Calculations on SrY3Te3I2 in P3m1 with r²SCAN+rVV10 yield a least plasma energy over polarisations of 0.17 eV, a ratio of the second-greatest to the greatest of the three principal plasma energies of 1, a share of sunlight that a flat surface absorbs of 54 %, a transmittance of daylight through a film 200 nm thick of 8 %, a plasmonic quality −ε1/ε2 at 555 nm of 0.00 and a reflectance at 555 nm of 8 %. With r²SCAN, for the best-conducting or the mean polarisation, we obtain for BaRe2O6 in Pbam an energy of the lowest plasmon for the best-conducting or the mean polarisation of 2.58 eV. Calculations on a (101)-oriented surface of Hf4InGaC2 in Pmma with r2SCAN yield a surface energy of 2.22 J/m². Calculations on marcasite-type CoTe2 with r²SCAN, at 300 K with vibrations yield a volume at 300 K with vibrations by r2SCAN of 22.65 Å³ per atom. In experiments on CoTe2 (Pnnm), the volume is 21.60 Å³/atom (diffraction). Calculations on PbBi6O12 in P-1 with HSE06 yield a theoretical band gap with spin-orbit coupling of 1.73 eV. With r2SCAN, we obtain for Li6Cd5SnSb4 in I-4 a bulk modulus of 41 GPa. With r²SCAN+rVV10, we obtain for Ag2Rh4Ir6Sb8Te7Se9 in P3 an energy of formation of -0.44 eV per atom. With r²SCAN+rVV10, we obtain for cubic AlSb a density of 4.23 g/cm³, an energy above competing phases of -238 meV/atom and a cohesive energy of 3.51 eV/atom. In the lab, it shows a density of 4.26 g/cm³ (cubic, 298 K) and a cohesive energy of 165 kcal/mol, or 3.58 eV per atom (zincblende). With r2SCAN, we obtain for a (0001)-oriented surface of CaCu2Al in P63/mmc a work function of 2.33 eV. With r2SCAN, we obtain for MgSnO2F2 in Pmma a shear modulus of 71 GPa and a Young's modulus of 184 GPa. With r2SCAN, we obtain for Cs2PbGe in I41/a a shear modulus of 7 GPa and a Young's modulus of 17 GPa. Calculations on Cd2Se7O16 in P1 with HSE06 yield a theoretical band gap of 4.53 eV.